Calculated properties

α-LiAlO2 (R-3m) by PBE => volume per atom 8.4 Å^3/atom [lab value: LiAlO2 (P41212): volume 10.43 Å³/atom (345 K, diffraction)]
cubic NbRuSi (F-43m) by LDA => volume per atom 16.4 Å^3/atom
antifluorite Mg2Sn (Fm-3m) by PBEsol => volume per atom 25.5 Å^3/atom [lab value: volume 25.73 Å³/atom (diffraction)]
orthorhombic Pt<sub>2</sub>TeS (Fmmm) by PET-OMAD-S (machine-learned potential) => volume per atom 22.1 Å^3/atom
Be3HgTe4 (P-43m) by PET-OMAD-S (machine-learned potential) => volume per atom 25.0 Å^3/atom
3C-SiC, under 8 GPa pressure by GFN1-xTB (tight binding) => volume per atom 10.9 Å^3/atom [lab value: SiC (F-43m) at ambient pressure: volume 10.35 Å³/atom (diffraction)]
IrPtAl2 (P4/mmm) by RPBE => volume per atom 14.5 Å^3/atom
tetragonal Al<sub>2</sub>AsP (P-4m2), superlattice period 2 + 2 by GFN1-xTB (tight binding) => volume per atom 21.5 Å^3/atom